DFT results

At the PBE+D3 level, AlGaIn₂S₆ [R3] shows a reciprocal of the direction-averaged inverse hole effective mass of 0.695 mₑ. At the GGA-PBEsol level, La₂O₂Se [P3̄m1] shows a reciprocal of the direction-averaged inverse hole effective mass of 0.952 mₑ. At the r²SCAN level, CdMgO₄Zn₂ [Amm2] (under uniaxial strain of +1.6% in the [010] direction) shows a reciprocal of the direction-averaged inverse hole effective mass of 0.668 mₑ. According to GGA-PBE, a sheet of MoSSe (+1.6% uniaxial strain in its plane, at right angles to a shortest lattice vector, other dimensions held) has a reciprocal of the direction-averaged inverse hole effective mass of 3.435 mₑ, an elastic strain energy of 2.651 meV/atom and an in-plane uniaxial stress (+ tensile, − compressive) of 1.812 N/m. At the revPBE level, LaSb5O12 [R-3m] (+2.4% biaxial strain in the (0001) plane) (remark: doubtful) shows a reciprocal of the direction-averaged inverse hole effective mass of 2.636 mₑ. At the rev-vdW-DF2 level, Hf₂O₈TiZr [C222] ((001) in-plane biaxial strain of +1.5%) (remark: doubtful) shows a reciprocal of the direction-averaged inverse hole effective mass of 2.034 mₑ. According to GGA-PBE, GeO₆Si₂ [C222] (external pressure of 5 GPa) (remark: doubtful) has a reciprocal of the direction-averaged inverse hole effective mass of 2.747 mₑ. At the GGA-PBEsol level, ordered Ge₀.₂₅Si₀.₇₅ [Pmm2] (external pressure of 2 GPa) shows a reciprocal of the direction-averaged inverse hole effective mass of 0.188 mₑ. At the r2SCAN+D3(BJ) level, Bi₂CaMg₂ [P3̄m1] (under uniaxial strain of +1.5% in the [0001] direction) shows a reciprocal of the direction-averaged inverse hole effective mass of 0.156 mₑ, an elastic strain energy of 1.158 meV/atom and a uniaxial stress (+ tensile, − compressive) of 0.932 GPa. Measurements on unstrained Bi2CaMg2 (P-3m1) find a hole mass of 0.46 m_e (single crystal, density-of-states mass from room-temperature Seebeck and Hall data). At the GGA-PBEsol level, In₃N₇Sc₄ [R3̄m] (ordered R3̄m structure with 14% unlike-atom pairs) shows a reciprocal of the direction-averaged inverse hole effective mass of 0.418 mₑ. At the GGA-PBEsol level, Al₂LaLuO₆ [P3̄m1] shows a reciprocal of the direction-averaged inverse hole effective mass of 1.921 mₑ. At the GGA-PBEsol level, O₄SiTi [P2] ((100) in-plane biaxial strain of -3%) (remark: doubtful) shows a reciprocal of the direction-averaged inverse hole effective mass of 3.040 mₑ. At the GGA-PBE level, Cs2AgYCl6 [Fm-3m] shows a reciprocal of the direction-averaged inverse hole effective mass of 0.949 mₑ. At the GGA-PBE level, S₂Se₃TeZn₆ [P3m1] (remark: doubtful: the gap is so narrow that the bands may be inverted) shows a reciprocal of the direction-averaged inverse hole effective mass of 0.249 mₑ. At the revTPSS level, Zr6HfGeO16 [C2] (remark: doubtful) shows a reciprocal of the direction-averaged inverse hole effective mass of 2.193 mₑ. At the GGA-PBEsol level, F₆Li₂Zr [P3̄1m] ((0001) in-plane biaxial strain of +0.5%) (remark: doubtful) shows a reciprocal of the direction-averaged inverse hole effective mass of 2.138 mₑ. According to GGA-PBE, O₂Si [C2/c] ((001) in-plane biaxial strain of -1.5%) (remark: doubtful) has a reciprocal of the direction-averaged inverse hole effective mass of 2.692 mₑ. At the LDA level, rock salt ClLi ((110) in-plane biaxial strain of +4.5%) (remark: doubtful) shows a reciprocal of the direction-averaged inverse hole effective mass of 1.044 mₑ. At the LDA level, vacancy-ordered double perovskite Cl₆Cs₂Pt shows a reciprocal of the direction-averaged inverse hole effective mass of 3.226 mₑ. At the GGA-PBEsol level, Pb₄SSe₂Te [Pm] shows a reciprocal of the direction-averaged inverse hole effective mass of 0.221 mₑ. According to LDA+U, O₅TiW [I4mm] (in the SnWO₅ lattice) (remark: doubtful) has a reciprocal of the direction-averaged inverse hole effective mass of 1.538 mₑ. According to LDA, Ba₄O₁₅PbSn₅ [P4/mmm] (+6.75% shear, axes [100] and [001]) (remark: doubtful) has a reciprocal of the direction-averaged inverse hole effective mass of 0.988 mₑ. According to LDA, BaHfO₆SrZr [Pmmm] (under uniaxial strain of +1% in the [001] direction) (remark: doubtful) has a reciprocal of the direction-averaged inverse hole effective mass of 1.204 mₑ. According to r2SCAN+D3(BJ), zinc blende GaN has a reciprocal of the direction-averaged inverse hole effective mass of 0.369 mₑ. Measurements on GaN (P63mc) find a hole mass of 0.6 m_e (300 K). According to PBE+D3, a sheet of Bi₂S₃ (remark: doubtful) has a reciprocal of the direction-averaged inverse hole effective mass of 1.096 mₑ. According to GGA-PBEsol, Mg₆S₅Se [P3m1] has a reciprocal of the direction-averaged inverse hole effective mass of 0.704 mₑ. According to LAK, BaO₉Sr₂Ti₃ [P4/mmm] (under uniaxial strain of +3% in the [110] direction) has a reciprocal of the direction-averaged inverse hole effective mass of 1.220 mₑ. According to LDA, GeSi₂ [Cm] (uniaxially strained by +1.5% along [001], zero transverse strain) has a reciprocal of the direction-averaged inverse hole effective mass of 0.163 mₑ. According to MS2, β-N₄Sn₃ (remark: doubtful) has a reciprocal of the direction-averaged inverse hole effective mass of 2.373 mₑ. At the r²SCAN level, CsMgBi [P4/nmm] shows a reciprocal of the direction-averaged inverse hole effective mass of 0.450 mₑ, a G_VRH of 10.67 GPa, an E_Hill of 26.51 GPa, a C11 of 42.90 GPa and a C12 of 5.77 GPa. According to LDA (VWN), HfPtS₄ [P2/m] ((001) in-plane biaxial strain of +0.8%) has a reciprocal of the direction-averaged inverse hole effective mass of 0.559 mₑ. At the GGA-PBEsol level, ordered Ga₁.₅Al₀.₅O₃ [Cm] (under uniaxial strain of +2% in the [010] direction) (remark: doubtful) shows a reciprocal of the direction-averaged inverse hole effective mass of 3.506 mₑ.